Computed values

HISS predicts that Ti2Se3 (R-3c, rhombohedral) (+1% biaxial strain in the (0001) plane) (remark: doubtful) has a calculated smallest valence-to-conduction band gap at the same k-point of 1.652 eV.

PET-MAD-S 1.6 (machine-learned potential) gives Ag5Al (P4/mmm, tetragonal) (at 3 GPa) (remark: without LO-TO splitting) a highest optical phonon frequency at Γ of 262 cm^-1.

rVV10 gives In3Ga3SeS2Te3 (P1) a ΔHf of -0.41 eV/atom.

GGA-PBEsol gives AgAlSe2 (P-4m2) a ΔHf of -0.54 eV/atom.

GGA-PBEsol gives FeB-type TiSi (Pnma) a ΔHf of -0.85 eV/atom. In the lab, TiSi (Pnma) shows a formation enthalpy of -39.2 kcal/mol, or -0.85 eV/atom (298 K).

rSCAN gives Mg2ScZrAu2Cu2 (P-4m2, tetragonal) (on the lattice of Mg2ScZrAu2Ag2) a density of states N(E) averaged over approximately EF ± 0.2 eV of 0.591 states/eV per atom.

r2SCAN+D3(BJ) predicts that sulfur (Cmme, orthorhombic) (at 0.5 GPa) has a cell volume per atom of 23.4 A^3/atom. Experiment gives S (Fddd) at ambient pressure a volume of 26.15 Å³/atom (293 K, diffraction).

HSE predicts that SrMgZn2Ge2 (P-3m1) (-0.8% biaxial strain in the (0001) plane) (remark: without LO-TO splitting) has a highest optical phonon frequency at Γ of 234 cm^-1.

HSE gives α-tungsten(VI) oxide (P4/ncc, tetragonal) (+1.5% uniaxial strain along [110]) a cell volume per atom of 13.9 A^3/atom. Experimentally, unstrained WO3 (P4/ncc) has a volume of 13.74 Å³/atom (diffraction).

HSE predicts that Ta5Zn (P-62m, hexagonal) has a density of states N(E) averaged over approximately EF ± 0.2 eV of 1.051 states/eV per atom.

Stillinger-Weber (force field) predicts that Cd3HgSTe3 (P3m1, trigonal) has an elastic stiffness constant C44 of 19.20 GPa, a polycrystalline Poisson's ratio ν (Hill average) of 0.302, an aggregate compressional wave velocity VP of 3.450 km s⁻¹, an aggregate shear-wave velocity VS of 1.839 km s⁻¹ and a ΘD (elastic) of 193.8 K.

r2SCAN+D3(BJ) predicts that Lu2TaNbO8 (P2, monoclinic) has a ⟨ε∞⟩ of 4.570 and an orientationally averaged refractive index in the long-wavelength limit of 2.138.